First-principles data

Task: estimate the LDA result for a neutral Pb-on-Cd antisite in PbCdTe2 (space group R-3m) (28-atom cell).
Answer: density of states within about 0.4 eV of the Fermi level 0.170 states/eV per atom

Q: What does r2SCAN+rVV10 give for the (11-20) face of Si2GeSn (space group R3m, rhombohedral) (8.2-Å-thick slab passivated with hydrogen)?
A: The electron affinity is 3.32 eV.

Q: What does GGA-PBE give for the (010) face of MnSbS2Br (space group C2/m, monoclinic) (7.6 Å thick film)?
A: The net magnetic moment is 1.00 μB per atom.

Task: estimate the PBE0 result for zinc blende SiGe.
Answer: calculated widest gap near the Fermi level 1.935 eV and calculated gap between filled and empty levels 1.935 eV
Experimentally, Si0.5Ge0.5 (alloy, amorphous) has an optical gap of 1.43 eV (film, hydrogenated a-Si,Ge:H, about 50 at.% Ge, magnetron sputtered, Tauc plot).

Q: What does r²SCAN give for cinnabar CdTe (space group P3121)?
A: The calculated smallest direct gap is 0.784 eV.
Measurements on CdTe (cubic, F-43m) find a band gap of 1.44 eV (direct).

Task: estimate the GGA-PBEsol result for a (010) surface slab of KO3Cl (approximately 11 Å thick, with S on the outermost O sites).
Answer: mean distance to the nearest neighbour 1.783 Å, height between the outermost atoms 11.55 Å and distance from a replaced site to the nearest atom of the rest of the film 1.987 Å

Task: estimate the RPBE result for the (100) face of TaNbTe8 (space group P422, tetragonal) (19.9 Å thick film).
Answer: work function 4.49 eV

Q: What does LDA give for rock-salt HfC (space group Fm-3m)?
A: The lattice constant a is 4.578 Å, the density is 13.18 g/cm³, the mean distance to the nearest neighbour is 2.289 Å and the mean distance from C to its 6 nearest neighbours is 2.289 Å.
Experimentally, it has a = 4.638 Å and a density of 12.76 g/cm³ (cubic, theoretical density).

Task: estimate the r²SCAN result for ZrTiC2 (space group P4/mmm).
Answer: density of states within about 0.4 eV of the Fermi level 0.141 states/eV per atom

Task: estimate the RPBE result for Rh3Ir (space group Pmm2, orthorhombic).
Answer: density of states within about 0.4 eV of the Fermi level 1.601 states/eV per atom

Task: estimate the SevenNet-0+D3(BJ) (machine-learned potential) result for BiSbSe2Te (space group C2/m).
Answer: volume 28.9 Å³ per atom

Task: estimate the GGA-PBEsol result for cubic cadmium fluoride.
Answer: lattice constant a 5.396 Å, density 6.359 g/cm³, mean distance to the nearest neighbour 2.337 Å and mean distance from Cd to its 8 nearest neighbours 2.337 Å
In experiments on it, a = 5.388 Å (cubic) and the density is 6.33 g/cm³ (298 K).

Task: estimate the GGA-PBE result for neutral antisite Ta on the Cu sublattice (Ta_Cu) in Ta2CuAl (space group Pmmm, orthorhombic) (supercell of 32 atoms).
Answer: density of states within about 0.4 eV of the Fermi level 0.559 states/eV per atom

Task: estimate the HSE result for a 2D slab of Bi6Te6Se2S (remark: doubtful: it includes the strain energy of another functional's geometry).
Answer: energy of mixing from Bi2Te2Se and Bi2Te2S as such sheets 2.468 meV/atom

Task: estimate the PBE+D3(BJ) result for copper(I) iodide (space group P3m1, trigonal).
Answer: lattice constant a 4.077 Å, lattice constant c 21.23 Å, density 6.208 g/cm³, mean distance to the nearest neighbour 2.592 Å and mean spacing of the layers 7.077 Å
In experiments on CuI (zincblende, F-43m), the density is 5.65 g/cm³.

Task: estimate the PET-OMat-S (machine-learned potential) result for the (001) face of HfTa2C3 (space group I4/mmm, tetragonal) (6.7 Å thick film).
Answer: surface energy 1.46 J/m²

Task: estimate the GGA-PBEsol result for Cd incorporated on the Tl sublattice (Cd_Tl) in NaTlIn2C2 (space group P-6m2, hexagonal) (sublattice concentration 1/4).
Answer: substitution energy 0.57 eV

Task: estimate the BLYP result for the (10-11) face of bismuth-I (7.5 Å thick film) (remark: doubtful: it includes the strain energy of another functional's geometry).
Answer: surface energy 0.04 J/m²
In the lab, Bi (phase not stated) shows a mean surface energy of 0.55 J/m² (523 K).

Task: estimate the GGA-PBEsol result for Al incorporated on the Ni sublattice (Al_Ni) (4-fold site) in SrHfNi2Bi2 (space group R3m, rhombohedral) (25% Al doping).
Answer: lattice constant a 4.373 Å, lattice constant c 26.48 Å, mean distance from the doped site to its 4 nearest neighbours 2.890 Å and change in volume per atom 7.813 %

Task: estimate the PW91 result for the (001) face of CoPd (space group Fd-3m, cubic) (7.5 Å thick film).
Answer: net magnetic moment 1.12 μB per atom

Q: What does GGA-PBE give for the neutral S vacancy (V_S) (next to 3 Ta) in TaWS2Se2 (space group P3m1, trigonal) (24-site supercell, all Δμ = 0 relative to the elemental phases) (remark: doubtful: it includes the strain energy of another functional's geometry)?
A: The formation energy is 2.94 eV.

Q: What does GGA-PBEsol give for the (0001) face of hcp copper (12.3 Å thick film)?
A: The surface energy is 1.60 J/m².
Measurements on Cu (fcc, Fm-3m) find a mean surface energy of 1.7 J/m².

Task: estimate the GGA-PBE result for the (110) face of MgPb (space group P4/mmm, tetragonal) (7.8 Å thick film).
Answer: mean distance to the nearest neighbour 3.219 Å, distance between the film's outermost nuclei 5.200 Å and shortest distance between two atoms 3.197 Å

Q: What does GGA-PBEsol give for the (100) face of Ga2AlNAs2 (space group Imm2, orthorhombic) (7.4 Å thick film)?
A: The mean distance to the nearest neighbour is 2.164 Å, the distance between the film's outermost nuclei is 6.340 Å and the shortest distance between two atoms is 1.851 Å.